DFT results

Compound; Space group; Case; Theory; Result; experiment
CoIrCl6; C2, #5; -; HSE06; calculated band gap 2.3 eV; -
δ-molybdenum mononitride; P6_3mc, #186; nitrogen-site carbon (site 2 of 2), site fraction 1/16; PBE; density of states within about 0.4 eV of the Fermi level 0.438 states/eV per atom; -
(010) AgCuS2 surface; P2_1/c, #14; slab thickness = 4.8 Å; PBE+D3(BJ); work function 5.8 eV; -
K5SnAs3; P2_1/c, #14; -; r2SCAN; "lattice constant a 9.254 Å; lattice constant b 8.313 Å; lattice constant c 17.83 Å"; a = 9.219 Å (single crystal, 293 K, single-crystal X-ray diffraction, on the paper's own axes)